First-principles data

fluorite IrO2 (space group Fm-3m) by r²SCAN+D3(BJ) → DOS within ~0.2 eV of E$_F$ 0.456 states/eV per atom, average electron speed at the Fermi level 4.683 10⁵ m/s, relative energy (rutile phase = 0) 460.4 meV atom⁻¹
tetragonal MnCo$_4$Ni$_3$ (space group P$\bar{4}$m2), [001] axis strained uniaxially by +1% by MEAM (force field) → energy relative to the unstrained structure 0.541 meV atom⁻¹, uniaxial normal stress (compression negative) 1.558 GPa
tetragonal NbNiAl$_2$ (space group I$\bar{4}$m2), (001) in-plane biaxial strain of +3% by DFT-PBEsol → average volume per atom 15 Å3/atom
Ta2Nb2AsBi3 (space group C2), -1% biaxial strain in the (001) plane by DFT (LDA) → maximum first-shell bond length around bismuth 2.879 Å, ε$_{zz}$ (z normal to the (001) plane) 0.432 %
CaCu5-type YNi$_5$ by WC → total magnetic moment per atom 0.2 Bohr magnetons per atom
trigonal CaMg$_2$Sb$_2$ (space group P$\bar{3}$m1), (0001) in-plane biaxial strain of -0.75% by HSE06@PBE → computed minimum direct band gap 2.158 eV
rhombohedral Li$_8$TiO$_6$ (space group R$\bar{3}$) by DFT-PBEsol → average volume per atom 8 Å3/atom
Te2Se7 (space group P1) by PET-OMAD-S (machine-learned potential) → average volume per atom 26 Å3/atom
trigonal ordered GaP$_{0.25}$As$_{0.75}$ (space group P3m1), at 4.5 GPa by HSE06@PBE → computed minimum direct band gap 1.492 eV [experiment: GaP0.25As0.75 (alloy, F-43m): band gap = 1.72 eV (film, photoluminescence)]
simple cubic Sn by DFT-PBE → second-order elastic constant C$_{44}$ 3.04 GPa, Poisson's ratio from the Hill-averaged bulk and shear moduli 0.366 [experiment: Sn (I41/amd): Poisson's ratio = 0.34 (polycrystal, rolled)]
VNbO4 (space group Cmmm), no spin by PBE+U → computed band gap 0.0 eV
WNbS3Te (space group P3m1) by PBE+D3(BJ) → mean NN distance 2.493 Å, lattice parameter a 3.252 Å
Hf3ZrNb2N6 (space group P3m1) by DFT (LDA) → DOS within ~0.4 eV of E$_F$ 0.343 states/eV per atom
MgZn4O5 (space group P3m1), P3m1 order with 20% unlike pairs by HSE06@PBE → computed minimum direct band gap 2.769 eV [experiment: Zn0.8Mg0.2O (alloy, Fm-3m): smallest direct gap = 4.73 eV (film, abstract says band gap)]
Ge2Si3 (space group R-3m), +4.5% biaxial strain in the (11-20) plane by DFT-PBE → energy relative to the unstrained structure 44.55 meV atom⁻¹, average in-plane normal stress (+ tensile, − compressive) 6.714 GPa
half-Heusler TiPtGe, (001) in-plane biaxial strain of +0.8% by DFT-HSE06 → computed minimum direct band gap 2.585 eV